Simulation summary

When C54 Ge₂Ti in Fddd, #70 is calculated with r2SCAN, the density of states within about 0.2 eV of the Fermi level is 0.328 states/eV per atom.

When F₄O₂Os in P6₁, #169 (+1% equibiaxial strain in (0001)) is calculated with r2SCAN+D3(BJ), the volume is 13.7 Å³/atom.

We ran HSE06 on Cd5SSeTe3 in Cm (+1.5% biaxial strain in the (001) plane) and found that its calculated smallest direct gap is 1.252 eV, its energy relative to the unstrained cell is 1.814 meV/atom and its mean in-plane stress, positive in tension is 0.702 GPa.

When GeInTe₂ in Imma, #74 is calculated with PBEsol, the volume is 27.4 Å³/atom.

When L12 Fe3Ga in Pm-3m (-2.25% uniaxial strain along [111]) is calculated with MN15-L, the density of states within about 0.2 eV of the Fermi level is 0.575 states/eV per atom, the mean Fermi velocity is 3.658 10⁵ m/s, the spin polarisation near the Fermi level is -44.61 % and the largest spin moment on one atom is 2.706 μB. Experiment gives unstrained Fe3Ga (Fm-3m) an ordered moment of 2.5 μB (for Fe).

We ran r2SCAN+rVV10 on niobium silicide (NbSi₂) in P6/mmm, #191 (remark: doubtful) and found that its density of states within about 0.2 eV of the Fermi level is 0.586 states/eV per atom and its mean Fermi velocity is 6.797 10⁵ m/s.

We ran M06-SX on Mg2LaInSi in I4mm and found that its calculated band gap is 0.00 eV.

When cubic NO₂ in Im3̄, #204 is calculated with r2SCAN+D3(BJ), the mean electron effective mass is 4.55 m_e.

When molybdenum chromium niobium nitride (Mo₂CrNbN₄) in P3̄m1, #164 is calculated with HSE06, the bulk modulus is 342 GPa.

When tungsten carbide (WC) in P2₁3, #198 is calculated with BEEF-vdW, the density of states within about 0.2 eV of the Fermi level is 0.479 states/eV per atom and the energy relative to the P4/nmm structure is 504.5 meV/atom.

When ScRh2Ga in Cmcm is calculated with MACE-MPA-0 (machine-learned potential), the shear modulus (Hill average) is 44.94 GPa, the Young's modulus (Hill average) is 120.4 GPa, the Poisson's ratio (Hill average) is 0.339, the longitudinal speed of sound in a polycrystal is 4.687 km/s, the transverse speed of sound in a polycrystal is 2.312 km/s and the elastic Debye temperature is 307.8 K.

We ran HSE06 on Hg₂STe in P1, #1 (+1.2% axial strain in the [100] direction) and found that its calculated smallest direct gap is 1.386 eV.

We ran r2SCAN on NiRu₃Co₂ intermetallic in Amm2, #38 (+3% equibiaxial strain in (100)) and found that its longest distance from Ru to its first shell of neighbours is 2.782 Å and its strain normal to the (100) plane is -2.152 %.

We ran evGW0@r2SCAN on C₈H₂Cl₄O₄ in C2/m, #12 (pressure: 1.5 GPa) and found that its calculated smallest direct gap is 6.061 eV.

When La2Rh4FeSb3 in P-4m2 (on the lattice of La2Rh4FeAs3) is calculated with HSE06, the density of states within about 0.2 eV of the Fermi level is 0.357 states/eV per atom, the spin polarisation near the Fermi level is -31.46 % and the largest spin moment on one atom is 3.283 μB.

We ran rev-vdW-DF2 on Hf₂MoSe₃Te₃ in P3m1, #156 and found that its formation energy is -0.82 eV/atom.

When AsBMnO in Pmc2₁, #26 (pressure: 3 GPa) is calculated with rMS-RPBEl, the net magnetic moment is 0.00 μB/atom.

When magnesium aluminum tin oxide (MgAl₂SnO₆) in P3̄m1, #164 is calculated with MACE-MPA-0+D3(BJ) (machine-learned potential), the shear modulus (Hill average) is 66.30 GPa, the Young's modulus (Hill average) is 167.6 GPa, the elastic constant C11 is 294.9 GPa, the elastic constant C12 is 115.4 GPa, the elastic constant C13 is 64.45 GPa and the elastic constant C33 is 118.0 GPa.

We ran PET-OMat-S (machine-learned potential) on VMn8 in I4/mmm and found that its formation energy is 0.00 eV/atom.

When potassium magnesium iridium chloride (KMgIrCl₆) in P312, #149 is calculated with PET-MAD-S 1.6 (machine-learned potential), the elastic constant C44 is 9.62 GPa, the Poisson's ratio (Hill average) is 0.280, the longitudinal speed of sound in a polycrystal is 3.330 km/s, the transverse speed of sound in a polycrystal is 1.842 km/s and the elastic Debye temperature is 204.4 K.

We ran HSE06 on strontium lanthanum tantalum oxide (Sr₂LaTaO₆) in C2/m, #12 (-3% (001) biaxial strain, out-of-plane dimension fixed) and found that its mean distance to the nearest neighbour is 2.108 Å, its shortest distance from La to its first shell of neighbours is 2.324 Å and its longest distance from La to its first shell of neighbours is 2.358 Å.

When Ti₅Ir₆Cu intermetallic in Immm, #71 (in the unit cell of Ti₅Co₆Cu) is calculated with HSE06, the calculated band gap is 0.00 eV.

When manganese mercury selenide (MnHg₃Se₄) in P4̄3m, #215 (AFM, alternating (001) planes) is calculated with WC, the largest spin moment on one atom is 4.271 μB.

When AlGaH₂Sn₂Sr₂ in P3m1, #156 is calculated with DSH, the calculated band gap is 0.83 eV.

We ran PBEsol on AlLu₄NO₈Si in P2₁/c, #14 and found that its shear modulus (Hill average) is 67.57 GPa, its Young's modulus (Hill average) is 176.3 GPa, its Poisson's ratio (Hill average) is 0.304, its longitudinal speed of sound in a polycrystal is 5.551 km/s and its transverse speed of sound in a polycrystal is 2.943 km/s.

When indium gallium aluminum arsenide (InGa₃Al₃As₇) in R3m, #160 is calculated with PET-OMAD-S (machine-learned potential), the shear modulus (Hill average) is 33.83 GPa, the Young's modulus (Hill average) is 86.11 GPa, the elastic constant C11 is 114.5 GPa, the elastic constant C12 is 40.74 GPa, the elastic constant C13 is 32.84 GPa and the elastic constant C33 is 126.0 GPa.

When TaCoAg intermetallic in Cmcm, #63 is calculated with TASK, the density of states within about 0.2 eV of the Fermi level is 0.537 states/eV per atom.

We ran rev-vdW-DF2 on Ga2B2N3As in P3m1 (at 2 GPa) and found that its density of states within about 0.2 eV of the Fermi level is 0.211 states/eV per atom.

When zirconium tantalum tin sulfide (ZrTaSn₂S₈) in P2/m, #10 (+2.4% equibiaxial strain in (100)) is calculated with HSE06+D3(BJ), the density of states within about 0.4 eV of the Fermi level is 0.130 states/eV per atom.

We ran r2SCAN on calcium lanthanum bismuth oxide (Ca₂LaBiO₆) in C2/m, #12 and found that its mean electron effective mass is 0.58 m_e.

We ran PBEsol on Sr3Ca3HfO8 in C2/m (-2% uniaxial strain along [001]) (remark: doubtful) and found that its hole mass (harmonic mean over directions) is 1.084 m_e.

We ran TASK on GaBi₅ intermetallic in C2/c, #15 (pressure: 6 GPa) and found that its density of states within about 0.4 eV of the Fermi level is 0.450 states/eV per atom.